Computed values

crystal, space group, system, functional, result, experiment
BN, P6_3/mmc, -, r²SCAN, computed least direct gap 5.31 eV, "BN (hexagonal (h-BN), P63/mmc): smallest direct gap 6.4 eV (film, 300 K, photocurrent spectroscopy)"
YFe2Al, P63/mmc, -, r²SCAN, largest atomic moment 2.53 μB; magnetisation 0.00 T; size of the spin polarisation at Fermi level 0.00 %; lead of parallel spins over the best other order -25 meV per magnetic atom, -
Sr2Cu3O5, Cmmm, -, r²SCAN, bulk modulus 116 GPa, -
ordered AgAlSe0.5S1.5, C2, -, G₀W₀@r2SCAN (with r2SCAN's spin-orbit coupling added), computed excess of the least direct gap over the band gap by G0W0 with spin-orbit coupling 0.00 eV, -
CaMg2(PO4)2, P-3, -, derived from AFQMC on cohesion (with the RPA's size correction), correlation contribution to the cohesive energy 1.80 eV per atom, -
La2Rh5B4, Fmmm, -, r²SCAN, volume 14.3 Å³ per atom, volume 14.17 Å³/atom (diffraction)
CaBi2O6, P-31m, -, r²SCAN, formation energy -1.47 eV per atom, -
Sc2Mn12GaGe11, P-6m2, (10-12) surface, r²SCAN, surface energy 1.45 J/m², -